Calculated properties

crystal, space group, functional, result, measured
"GaSb, doped with 10^20.53 cm⁻³ Be, grown at 700 °C with anion share 0.5", -, r²SCAN, log10 of the holes per cm³ 20.53, -
Tl2O, P-3m1, r²SCAN+rVV10, volume 23 Å³ per atom, Tl2O (R-3m): volume = 22.51 Å³/atom (diffraction)